Simulation summary

DFT-PBE run on In4AlGaN6 (space group Cm, no. 8) finished: electron band mass = 0.06 m_e
DFT-r2SCAN run on ordered W0.5Mo0.5Se2, point defect P_Se (next to 2 Mo and 1 W) in a sheet, substituted fraction x = 1/24 (remark: doubtful: it includes the strain energy of another functional's geometry) finished: energy of substitution = 1.56 eV
DFT (LDA) run on GeS2 (space group P42/nmc), sheet, 1 layer finished: calculated E_g^dir = 1.669 eV
DFT-PBE run on Si6CSnGe4 (space group Cm) finished: mean nearest-neighbor distance d_NN(Sn) = 2.583 angstrom, mean nearest-neighbor distance d_NN(Ge) = 2.321 angstrom
DFT-PBE run on Sc2InN3 (space group Immm), (010) surface, 4.6 Å film finished: IP = 4.12 eV
DFT-PBEsol run on (010) SnSi5 surface (space group Imm2, no. 44), hydrogen-terminated film, 17.8 Å thick finished: calculated energy gap = 0.42 eV
PBE0@PBE run on Li16Nb2N8O (space group R-3), neutral O interstitial, 27-atom cell finished: calculated largest spacing between adjacent energy levels near the Fermi level = 4.792 eV, calculated occupied-unoccupied gap = 4.792 eV
DFT (LDA) run on Ti2Nb2MnFe7 (space group P3m1) finished: V/N = 11.8 Å³/atom
PBE+SOC run on WC-type NbN (space group P-6m2), (11-20) surface, 4.4 Å film finished: calculated energy gap = 0.00 eV [measured: bulk NbN (δ, cubic, Fm-3m): band gap 0 eV (a metal, no gap)]
rigid-ion Morse (force field) run on magnesium metasilicate (space group R32, no. 155) finished: C44 = 46.14 GPa, highest Gamma-point phonon wavenumber of the calculated cell = 914.4 cm-1, Poisson's ratio (Hill) = 0.343, polycrystalline P-wave velocity = 9.272 km/s, polycrystalline transverse sound velocity = 4.532 km/s, Debye temperature (elastic) = 725.8 K [measured: MgSiO3 (Pbca): Poisson's ratio 0.215 (295 K, Voigt-Reuss-Hill average of measured elastic constants); MgSiO3 (enstatite, Pbca): Debye temperature 731 K (from elastic constants, from room-temperature mean sound velocity); MgSiO3 (perovskite, Pnma): longitudinal speed of sound 10.94 km/s (298 K, isotropic average), transverse speed of sound 6.57 km/s (298 K, Brillouin scattering)]
DFT-PBEsol run on HfZrCN (space group R3m), neutral N vacancy, 28-atom cell finished: DOS within ~0.4 eV of E_F = 0.232 states/eV per atom
PBE+D3(BJ) run on InGaSSe (space group P3m1), neutral In interstitial, 32-atom cell, from the pure elements (remark: doubtful) finished: formation energy E_f = 1.40 eV
DFT-PBEsol run on W2Mo2Se3STe4, 2D slab (remark: doubtful: it includes the strain energy of another functional's geometry) finished: ΔE_mix vs. isostructural 2D WMoS2Te2 and 2D WMoSe2Te2 = -1.291 meV atom⁻¹
SevenNet-l3i5 (machine-learned potential) run on SrMg2FeH8 (space group P-3m1, no. 164), point defect Ga_Mg, substituted fraction x = 1/6 finished: energy of substitution = 1.25 eV
HSE06@PBE run on (010) ordered Ga0.5Al0.5N surface (space group Cm, no. 8), 7.9 Å thick film finished: calculated energy gap = 3.51 eV
HSE06@PBE run on HfSnO4 (space group I4_1md, no. 109), point defect N_O (next to 2 Hf and 1 Sn), with 12.5% nitrogen (remark: doubtful) finished: calculated largest spacing between adjacent energy levels near the Fermi level = 2.258 eV